zinc-blende MgSe (F-43m) | r²SCAN | calculated bandgap 3.3 eV [observed: band gap 4.05 eV (zinc blende, 300 K)]
ZrWMo4N6 (P3m1), uniaxially strained by +3% along [1-100], zero transverse strain | PBEsol | calculated bandgap 0.0 eV
YScGaN3 (P3m1), +1.5% biaxial strain in the (0001) plane | WC | calculated bandgap 0.8 eV
AuSbS2 (P3m1) | r²SCAN | calculated bandgap 0.2 eV
Ca3SbVO7 (I4mm) | LDA | calculated bandgap 0.0 eV
B2 GdCd | LAK | calculated bandgap 0.0 eV
In5P2As3 (Imm2), (010) biaxial strain, ε = +2% | LDA | calculated bandgap 0.0 eV [observed: In5P2As3 (alloy, F-43m): band gap 0.79 eV (film, 77 K, photoluminescence)]
MgZnHgTe3 (Imm2) | PBE0@PBE | calculated bandgap 2.1 eV